DFT results

With HSE, we obtain for Mg2Cd4TeSSe4 (space group C2/m) a computed E$_{g}$ (direct) of 0.421 eV. With CAM-B3LYP, we obtain for wurtzite BP (under uniaxial strain of -0.8% in the [11$\bar{2}$0] direction) a computed E$_{g}$ (direct) of 6.591 eV, a strain energy of 1.137 meV atom⁻¹ and a uniaxial stress σ (positive in tension) of -3.579 GPa. Experiment gives BP (F-43m) a smallest direct gap of 4.25 eV (film, photo- and electroreflectance). Calculations on LaAgOSe (space group P4/nmm) (+2% uniaxial strain along [001], other dimensions held) with DFT-LDA yield a computed E$_{g}$ (direct) of 1.001 eV. With HSE, we obtain for tetragonal Fr$_{2}$RbH$_{3}$ (space group I4/mmm) a computed E$_{g}$ (direct) of 3.062 eV. Calculations on BaIn2P2 (space group R-3m) with HSE yield a computed E$_{g}$ (direct) of 0.616 eV. With r²SCAN, we obtain for stannite Ag$_{2}$CdSnSe$_{4}$ (+3% (110) biaxial strain) (remark: doubtful: the gap is so narrow that the bands may be crossed or inverted) a computed E$_{g}$ (direct) of 0.056 eV. With DFT-LDA, we obtain for monoclinic MoSSe (space group Cm) a computed E$_{g}$ (direct) of 1.432 eV. Calculations on rhombohedral YGaCO (space group R$\bar{3}$m) (with the lattice vectors of YAlCO) with HSE12 yield a computed E$_{g}$ (direct) of 2.905 eV. With HSE, we obtain for tetragonal MgZnO$_{2}$ (space group P4/mmm) (at 10 gigapascals) a computed E$_{g}$ (direct) of 5.044 eV. When MgZnO2 (alloy, P63mc) is measured, the band gap is 4.5 eV (film). Calculations on tetragonal TiSi$_{4}$C$_{5}$ (space group I$\bar{4}$) with r²SCAN yield a computed E$_{g}$ (direct) of 2.241 eV. Calculations on rhombohedral Sc$_{3}$In$_{3}$GaN$_{7}$ (space group R3m) with HSE yield a computed E$_{g}$ (direct) of 2.038 eV. Calculations on hexagonal Al$_{5}$C$_{3}$N (space group P6$_{3}$mc) (under uniaxial strain of +0.5% in the [11$\bar{2}$0] direction) with HSE yield a computed E$_{g}$ (direct) of 2.548 eV. Calculations on tetragonal InGa$_{3}$N$_{4}$ (space group P$\bar{4}$m2) with HSE yield a computed E$_{g}$ (direct) of 2.034 eV. As measured, In0.25Ga0.75N (alloy, wurtzite, P63mc) has a band gap of 2.71 eV (film, spectroscopic ellipsometry). With RS-DDH, we obtain for FeSeS (space group Pmn21) (+1.5% shear strain between [010] and [001]) a computed E$_{g}$ (direct) of 1.677 eV. Calculations on trigonal Zn$_{2}$STe (space group P3m1) with GW (G0W0 from HSE06) yield a computed E$_{g}$ (direct) of 1.748 eV. With HSE, we obtain for tetragonal KBiW$_{2}$O$_{8}$ (space group I$\bar{4}$) (with the lattice vectors of AgBiW$_{2}$O$_{8}$) a computed E$_{g}$ (direct) of 4.705 eV.